First-principles data

EAM (force field) run on CoNi2 (space group No. 164) finished: volume = 11.0 Å³ per atom
HSE06 hybrid DFT run on gallium(III) sulfide (space group No. 109), uniaxial strain ∥ [001]: +2% finished: calculated smallest direct gap = 3.617 eV, energy relative to the unstrained cell = 1.442 meV/atom, uniaxial stress, positive in tension = 1.026 GPa [lab value: unstrained Ga2S3 (monoclinic, Cc): band gap 3.05 eV (single crystal, 300 K, thermoreflectance)]
DFT (PBEsol) run on Ba2InO4 (space group No. 139) finished: volume = 16.6 Å³ per atom
r2SCAN+rVV10 run on C2PSeTi4 (space group No. 187) finished: density of states within about 0.2 eV of the Fermi level = 0.391 states/eV per atom